Calculations on Cd substituting for Al (site 2 of 2) in In4Al2NP5 (Pm) (1 in 4) with DFT-LDA (remark: doubtful: it includes the strain energy of another functional's geometry) yield an energy of substitution of 1.96 eV.
With HSE06 hybrid DFT, we obtain for epsilon-Ti2N (P42/mnm) a density of electronic states g(E) within roughly 0.4 eV on either side of the Fermi level of 0.338 states/eV per atom.
With HISS, we obtain for MoAl5 (P6322) a density of electronic states g(E) within roughly 0.4 eV on either side of the Fermi level of 0.146 states/eV per atom.
Calculations on a neutral In-site vacancy (VIn) (site 4 of 4) in As5GaIn4 (Cm) (30-atom host supercell) with r2SCAN meta-GGA yield a largest atomic spin magnetic moment of 0.255 μ_B.
With MACE-MPA-0 (machine-learned potential), we obtain for rock salt LaN (Fm-3m) a B_0 of 124 GPa. In experiments on it, the bulk modulus is 135.5 GPa (powder, high-pressure XRD).
With DFT-LDA, we obtain for PtSSe (P-3m1) a density of electronic states g(E) within roughly 0.2 eV on either side of the Fermi level of 0.101 states/eV per atom.
With HSE06 hybrid DFT, we obtain for Ag6GaZn (P4/mmm) a density of electronic states g(E) within roughly 0.4 eV on either side of the Fermi level of 0.245 states/eV per atom.
With r2SCAN meta-GGA, we obtain for Li substituting for Zn (LiZn) in Cd2PbSe4Zn (Cm) (sublattice concentration 1/4) an a-axis length of 15.52 Å, a b-axis lattice constant of 4.314 Å, a lattice constant c of 7.964 Å, an average bond length at the dopant site (4 nearest neighbors) of 2.560 Å and a change in average atomic volume of 0.322 %.
With SCAN+rVV10, we obtain for a neutral In-site vacancy (VIn) (site 2 of 5) in Ag3In5Sn (Cm) (relative to the pure elements, supercell of 27 atoms) (remark: doubtful: it includes the strain energy of another functional's geometry) a ΔE_f of 0.52 eV.
Calculations on a (11-20)-oriented MgPbSe3Sn surface (P3m1) (4.1 Å thick film) with HSE06 hybrid DFT yield a calculated band-gap energy of 2.57 eV.
Calculations on Bi10Ge3Se2Te21 (P3) (dopants close together) with r2SCAN+rVV10 (remark: doubtful: the cell, or its vacuum, may be too small for this result) yield a binding energy E_b of the defect pair (negative for attraction) of -0.418 eV.
Calculations on a (0001)-oriented BMg3N3 surface (P6_3/m) (11.2 Å thick film) with PBEsol+D3(BJ) yield a calculated smallest direct gap of 2.186 eV.
With r2SCAN+SOC, we obtain for Ti4MoC5 (R-3m) a density of electronic states g(E) within roughly 0.4 eV on either side of the Fermi level of 0.244 states/eV per atom.
With DFT (PBEsol), we obtain for a neutral Sn self-interstitial (Sn_i) in O2ScSn (R-3m) (28-atom host supercell) a density of electronic states g(E) within roughly 0.4 eV on either side of the Fermi level of 0.129 states/eV per atom.
With HSE06 hybrid DFT, we obtain for FS2SnSr (P4/nmm) a calculated band-gap energy of 0.00 eV.
With r2SCAN meta-GGA, we obtain for AlB6Ga2Mn6 (C2/m) (remark: doubtful: it includes the strain energy of another functional's geometry) a ΔH_f of -0.22 eV atom⁻¹.
With HSE06 hybrid DFT, we obtain for BaF6Os (R-3m) a largest atomic spin magnetic moment of 1.244 μ_B.
With HSE06 hybrid DFT, we obtain for Sb substituting for Te (SbTe) in Mo2S5TeW (P3m1) (sublattice concentration 1/7) (remark: doubtful) a net μ_spin per cell of 0.500 μ_B and a largest atomic spin magnetic moment of 0.088 μ_B.
Calculations on Zr6BiSb (Pm-3) with r2SCAN meta-GGA yield a density of electronic states g(E) within roughly 0.4 eV on either side of the Fermi level of 1.243 states/eV per atom.
Calculations on Ca2InIr2Sn3 (Cm) with PET-OMat-S (machine-learned potential) yield a lowest optical-branch frequency at the BZ center (negative for an imaginary mode) of 69.23 cm-1.
With DD-r2SCANH, we obtain for N substituting for O (NO) (site 1 of 4) in MgO4Sn2Zn (Pm) (sublattice concentration 1/16) a calculated widest gap in the density of states around E_F of 1.699 eV, a calculated energy gap between occupied and unoccupied states of 0.844 eV, a net μ_spin per cell of 0.999 μ_B and a largest atomic spin magnetic moment of 0.287 μ_B.
Calculations on GeNi3PdSi3 (Pm) with GAM yield a density of electronic states g(E) within roughly 0.4 eV on either side of the Fermi level of 0.315 states/eV per atom.
Calculations on a neutral B-on-Rh antisite defect (BRh) (14-fold site) in B2CoMg2Rh5 (P4/mbm) (40-atom host supercell) with r2SCAN meta-GGA yield a density of electronic states g(E) within roughly 0.4 eV on either side of the Fermi level of 0.398 states/eV per atom, a spin polarization P close to the Fermi level of -17.91 %, a net μ_spin per cell of 10.56 μ_B and a largest atomic spin magnetic moment of 2.308 μ_B.
With r2SCAN meta-GGA, we obtain for FRb3S (Pm-3m) a polycrystalline longitudinal elastic wave velocity v_l of 3.483 km/s, an aggregate shear-wave velocity V_S of 1.950 km/s and a θ_D from the mean sound velocity of 208.3 K.